With r2SCAN meta-GGA, we obtain for TcLiP (space group P4/nmm) a density of 4.88 g/cm³, an energy above competing phases of 51 meV/atom, a cohesive energy of 4.36 eV/atom and a states at Fermi level of 0.44 per eV per atom.
Calculations on Sc4Cs2O7 (space group C2/m) with r2SCAN+rVV10 yield a density of 4.72 g/cm³, an energy above competing phases of 4 meV/atom and a cohesive energy of 6.29 eV/atom.
With r2SCAN+rVV10, we obtain for PbZn11S12 (space group C2) a density of 4.55 g/cm³, an energy above competing phases of 25 meV/atom and a cohesive energy of 3.36 eV/atom.
Calculations on Mg3Si4H4Br6 (space group P-3m1) with r2SCAN meta-GGA yield a density of 2.82 g/cm³, an energy above competing phases of 18 meV/atom and a cohesive energy of 3.31 eV/atom.
With r2SCAN+rVV10, we obtain for AlCd2CuTe4 (space group I-4) a density of 5.61 g/cm³, an energy above competing phases of 3 meV/atom and a cohesive energy of 3.02 eV/atom.
With r2SCAN meta-GGA, we obtain for zinc orthovanadate (space group P21/c) a density of 4.08 g/cm³, an energy above competing phases of 18 meV/atom and a cohesive energy of 4.94 eV/atom. When Zn3V2O8 (Cmce) is measured, the density is 5000 kg/m³, or 5 g/cm³.
With r2SCAN+U+rVV10, we obtain for CuCaGe2O6 (space group C2/c) a density of 4.87 g/cm³ and an energy above competing phases of 46 meV/atom.
Calculations on BiZr9Te17 (space group P3m1) with r2SCAN meta-GGA yield a density of 6.13 g/cm³, an energy above competing phases of 28 meV/atom, a cohesive energy of 4.41 eV/atom and a states at Fermi level of 0.21 per eV per atom.
With r2SCAN meta-GGA, we obtain for SnPd6Th (space group Fm-3m) a density of 11.94 g/cm³, an energy above competing phases of 15 meV/atom, a cohesive energy of 4.92 eV/atom and a states at Fermi level of 0.30 per eV per atom.
Calculations on GaBe2CuSe4 (space group I-4) with r2SCAN meta-GGA yield a density of 5.02 g/cm³, an energy above competing phases of 18 meV/atom and a cohesive energy of 3.79 eV/atom.
With r2SCAN meta-GGA, we obtain for NiAs-type magnesium sulfide (space group P63/mmc) a density of 2.65 g/cm³, an energy above competing phases of 32 meV/atom and a cohesive energy of 3.98 eV/atom. Measurements on MgS (Fm-3m) find a density of 2.66 g/cm³ (calculated from X-ray cell) and a cohesive energy of 4.04 eV per atom (with the zero-point energy taken out).
Calculations on tricalcium silicate (space group I4/mcm) with r2SCAN meta-GGA yield a density of 3.47 g/cm³ and a cohesive energy of 6.03 eV/atom. In the lab, Ca3SiO5 (phase not stated) shows a density of 3.15 g/cm³.
With r2SCAN meta-GGA, we obtain for LuZrW3C5 (space group Pmn21) a density of 12.82 g/cm³, an energy above competing phases of 70 meV/atom, a cohesive energy of 7.56 eV/atom and a states at Fermi level of 0.38 per eV per atom.
With r2SCAN+rVV10, we obtain for CrZn3O6 (space group P-421m) a density of 4.45 g/cm³ and a cohesive energy of 4.24 eV/atom.
Calculations on AlGaPtYb (space group Pnma) with r2SCAN meta-GGA yield a density of 10.36 g/cm³, an energy above competing phases of 24 meV/atom, a cohesive energy of 4.50 eV/atom and a states at Fermi level of 0.85 per eV per atom.
Calculations on Mn2Ir3Ge2 (space group I4/mmm) with r2SCAN meta-GGA yield a density of 13.15 g/cm³, an energy above competing phases of 209 meV/atom, a cohesive energy of 5.28 eV/atom and a states at Fermi level of 0.74 per eV per atom.
Calculations on MnZnTeO6 (space group P312) with r2SCAN+U yield a density of 5.92 g/cm³ and an energy above competing phases of -11 meV/atom.
With r2SCAN meta-GGA, we obtain for Au3Ba2Cs (space group Cmcm) a density of 7.73 g/cm³, an energy above competing phases of 23 meV/atom, a cohesive energy of 3.14 eV/atom and a states at Fermi level of 0.56 per eV per atom.
With r2SCAN+rVV10, we obtain for ThMnBi25PbSe18S3 (space group P1) a density of 8.04 g/cm³, a cohesive energy of 3.16 eV/atom and a states at Fermi level of 0.141 per eV per atom.
With r2SCAN meta-GGA, we obtain for AlFeTa (space group Imma) a density of 10.21 g/cm³, an energy above competing phases of 1 meV/atom, a cohesive energy of 5.72 eV/atom and a states at Fermi level of 0.48 per eV per atom.
Calculations on Sn2Ca5As6 (space group P2/m) with r2SCAN meta-GGA yield a density of 4.37 g/cm³, an energy above competing phases of 10 meV/atom and a cohesive energy of 3.65 eV/atom.
Calculations on AuZn4LiSi4F30 (space group P-1) with r2SCAN+rVV10 yield a density of 4.41 g/cm³, an energy above competing phases of 13 meV/atom and a cohesive energy of 4.26 eV/atom.
With r2SCAN meta-GGA, we obtain for LaTa2O6 (space group C2/m) a density of 7.74 g/cm³, an energy above competing phases of 87 meV/atom, a cohesive energy of 7.34 eV/atom and a states at Fermi level of 0.06 per eV per atom.
Calculations on In13Sr19 (space group P4/m) with r2SCAN meta-GGA yield a density of 4.19 g/cm³, an energy above competing phases of 38 meV/atom, a cohesive energy of 2.49 eV/atom and a states at Fermi level of 0.68 per eV per atom.
Calculations on Ga3Ni3Si4 (space group Im-3m) with r2SCAN meta-GGA yield a density of 6.12 g/cm³, a cohesive energy of 4.37 eV/atom and a states at Fermi level of 0.159 per eV per atom.
With r2SCAN meta-GGA, we obtain for Bi3GeVMoO12 (space group Cc) a density of 7.34 g/cm³, an energy above competing phases of -5 meV/atom and a cohesive energy of 4.95 eV/atom.
With r2SCAN meta-GGA, we obtain for Pt9Ru3Y4 (space group Pm-3m) a density of 14.72 g/cm³, an energy above competing phases of 193 meV/atom, a cohesive energy of 6.16 eV/atom and a states at Fermi level of 0.54 per eV per atom.
With r2SCAN meta-GGA, we obtain for Hf2Ta4Os2Rh5Sb5Te2 (space group C2) a density of 11.33 g/cm³, an energy above competing phases of 77 meV/atom and a cohesive energy of 5.84 eV/atom.
With r2SCAN+rVV10, we obtain for hcp magnesium (space group P63/mmc) a density of 1.81 g/cm³, an energy above competing phases of -2 meV/atom, a cohesive energy of 1.82 eV/atom and a states at Fermi level of 0.36 per eV per atom. In experiments on it, the density is 1.738 g/cm³ (hcp, 293 K) and the cohesive energy is 1.53 eV per atom.
With r2SCAN+rVV10, we obtain for K2TeSe2 (space group Cmc21) a density of 3.86 g/cm³, an energy above competing phases of -48 meV/atom and a cohesive energy of 2.92 eV/atom.
Calculations on RuTiB3 (space group R-3m) with r2SCAN meta-GGA yield a density of 6.59 g/cm³, an energy above competing phases of 162 meV/atom, a cohesive energy of 6.56 eV/atom and a states at Fermi level of 0.35 per eV per atom.
Calculations on Al2SnS4 (space group I4) with r2SCAN meta-GGA yield a density of 3.03 g/cm³, an energy above competing phases of 44 meV/atom and a cohesive energy of 4.18 eV/atom.